We ran HSE06 hybrid DFT on RbLiI2O6 in Pm and found that its calculated direct gap E_g,dir is 4.821 eV.
When Y2O2Te (yttrium oxytelluride) in I4/mmm is calculated with B3PW91, the calculated direct gap E_g,dir is 3.567 eV.
We ran HLE17 on In2ZnS2Se2 in P1 (pressurized to 6 GPa) and found that its calculated direct gap E_g,dir is 1.960 eV.
When GaPO4 in C2221 is calculated with PBE0, the calculated direct gap E_g,dir is 7.383 eV. In the lab, GaPO4 (P3121) shows a band gap of 7.1 eV.
We ran DFT-LDA on GaTaSeCl4 in C2 (uniaxial strain ε = -1% along [100]) and found that its calculated direct gap E_g,dir is 1.808 eV.
We ran DD-r2SCANH on Li2NaBrI2 in I4/mmm and found that its calculated direct gap E_g,dir is 6.495 eV.
We ran HISS on La2CCl2 in P-3m1 and found that its calculated direct gap E_g,dir is 1.395 eV.
We ran HSE06 hybrid DFT on PbHfO3 in R3m (-2.25% biaxial strain in the (0001) plane) and found that its calculated direct gap E_g,dir is 4.125 eV, its E(ε) − E(0) is 14.64 meV per atom and its mean biaxial stress (tension positive) is -7.195 GPa. When unstrained PbHfO3 (perovskite, Pbam) is measured, the band gap is 3.4 eV (optical measurement).
We ran optPBE-vdW on AlAs in P42/mnm (-3.6% uniaxial strain along [110], other dimensions held) and found that its calculated direct gap E_g,dir is 1.305 eV. Experimentally, unstrained AlAs (F-43m) has a smallest direct gap of 3.01 eV (300 K).
We ran HSE06 hybrid DFT on GaAlAsSb in P3m1 (-1.2% biaxial strain in the (0001) plane) and found that its calculated direct gap E_g,dir is 0.993 eV.
When tetragonal scheelite BiVO4 in I41/a (-1% biaxial strain in the (001) plane) is calculated with evGW@r2SCAN, the calculated direct gap E_g,dir is 4.155 eV.
We ran DFT (PBEsol) on RbSrCaO6I in R3 (at 10 GPa) and found that its calculated direct gap E_g,dir is 3.700 eV.